DFT results

| formula | space group | system | theory | remark | result | experimental value |
|---|---|---|---|---|---|---|
| Sn2HfSiO8 | P2 | on the lattice of Sn2GeSiO8 | r2SCAN+rVV10 | - | mean electron mass 0.38 electron masses | - |
| WMo3 | Pmma | +3.6% uniaxial strain along [001] | PET-MAD-S 1.6 (machine-learned potential) | - | volume 16 Å³ per atom | - |
| SrZn2P2 | P-3m1 | - | HSE06 | - | theoretical band gap 1.5 eV | band gap = 1.7 eV (powder, diffuse reflectance) |
| RuWO5 | Amm2 | (100) in-plane biaxial strain of -0.75% | PBEsol | - | longest distance from O to its first shell of neighbours 2.090 Å; strain normal to the (100) plane 0.086 % | - |
| VWO5 | I4mm | - | r²SCAN | - | energy of formation -2.2 eV per atom | - |
| W3MoSe4Te4 | Cm | - | PBE+D3(BJ) | - | energy of formation -0.3 eV per atom | - |
| TiVO4 | - | sheet, +1.5% uniaxial strain in its plane, at right angles to a shortest lattice vector, other dimensions held | WC | - | density of states within about 0.2 eV of the Fermi level 0.519 states/eV per atom; spin polarisation near the Fermi level 99.98 %; largest spin moment on one atom 0.776 μB | - |
| Ga2NP | R3m | - | PBEsol | - | volume 16 Å³ per atom | - |
| Ruddlesden-Popper distrontium stannate | I4/mmm | +1% biaxial strain parallel to (001), zero out-of-plane strain | CHGNet 0.3.0 (machine-learned potential) | - | energy relative to the unstrained cell 1.990 meV/atom; mean in-plane stress, positive in tension 1.988 GPa | - |
| MnP-type PdGe | Pnma | - | PBEsol | - | energy of formation -0.5 eV per atom | - |
| Mg2AsI | P3m1 | - | PW91 | - | hole mass (harmonic mean over directions) 0.279 m_e | - |
| gamma-TiCu | - | (100) in-plane biaxial strain of -0.5% | WC | - | density of states at the Fermi level 0.613 states/eV per atom; mean Fermi velocity 3.896 10⁵ m/s | - |
| CaF2 (calcium difluoride) | Pmc21 | - | PBE+D4 | - | energy relative to the fluorite structure 207.9 meV/atom | - |
| SbGaNP | Pm | [001] axis strained by +1.5%, remaining dimensions unchanged | MACE-MPA-0 (machine-learned potential) | - | energy relative to the unstrained cell 0.854 meV/atom; uniaxial stress, positive in tension 0.959 GPa | - |
| Ti6ZnSn | P-6m2 | +1% biaxial strain parallel to (11-20), zero out-of-plane strain | PBEsol | - | energy relative to the unstrained cell 2.234 meV/atom; mean in-plane stress, positive in tension 2.740 GPa | - |
| Ag3Sb | Pmm2 | -1.6% uniaxial strain along [100] | SevenNet-l3i5 (machine-learned potential) | doubtful: it relaxed to a cell whose proportions differ from the given one's by over 8% | volume 20 Å³ per atom | unstrained Ag3Sb (Pmm2): volume = 18.93 Å³/atom (diffraction) |
| WO3 (tungstic oxide) | P4/nmm | +1.6% biaxial strain parallel to (001), zero out-of-plane strain | PET-MAD-S 1.6 (machine-learned potential) | - | lowest optical phonon at the zone centre (negative if imaginary) -202.4 cm⁻¹ | - |
| In3SbP2 | Cc | - | PBE | - | density 4.966 g/cm³; mean distance to the nearest neighbour 2.625 Å; lattice constant a 7.560 Å; lattice constant b 13.12 Å; lattice constant c 7.541 Å; β of the conventional cell 109.2 ° | - |
| InVO3 | R3c | -2.4% [0001] uniaxial strain | PBEsol | - | mean transverse strain 0.683 % | - |
| α-manganese(II) telluride | P63/mmc | -1.5% [0001] uniaxial strain | PET-OMat-S (machine-learned potential) | doubtful: it relaxed to a cell whose proportions differ from the given one's by over 8% | volume 23 Å³ per atom | unstrained MnTe (P63/mmc): volume = 25.20 Å³/atom (diffraction) |
| TeO2 (tellurium(IV) oxide) | P43212 | - | PBE+D3(BJ) | - | theoretical band gap 2.9 eV | optical gap = 3.5 eV |
| WMoS4 | - | sheet, -0.75% biaxial strain in its plane | PBE | - | energy relative to the unstrained cell 2.008 meV/atom; mean in-plane stress, positive in tension -1.311 N/m | - |
| ordered Zr0.25Hf0.75O2 | P-4m2 | - | PBE | - | volume 14 Å³ per atom | - |
| Sc5GaN6 | P4/mmm | +2% biaxial strain in the (001) plane, other dimensions held | MACE-MPA-0+D3(BJ) (machine-learned potential) | - | energy relative to the unstrained cell 12.37 meV/atom; mean in-plane stress, positive in tension 8.464 GPa | - |
| δ′-NbN | P63/mmc | at 5 GPa | PBE | - | change in volume -1.517 % | - |
| Ga3Sc2InN6 | P3m1 | - | PBE | - | volume 11 Å³ per atom | - |
| ScTaCO | P-6m2 | - | TPSS | - | density of states within about 0.2 eV of the Fermi level 0.151 states/eV per atom | - |
| TiSi3C4 | P-4m2 | +1.2% [001] uniaxial strain | PBEsol | - | volume 11 Å³ per atom | - |
| ordered Sc0.5In0.5N | P3m1 | - | MACE-MPA-0 (machine-learned potential) | - | volume 15 Å³ per atom | - |
| wurtzite gallium(III) nitride | - | - | GFN1-xTB (tight binding) | - | volume 13 Å³ per atom | volume = 11.52 Å³/atom (diffraction) |
| CuBiCl4 | C2/m | - | PBEsol0 | - | theoretical band gap 2.8 eV | - |
| Cs2FBr | P4/mmm | - | PET-MAD-S 1.6 (machine-learned potential) | - | volume 41 Å³ per atom | - |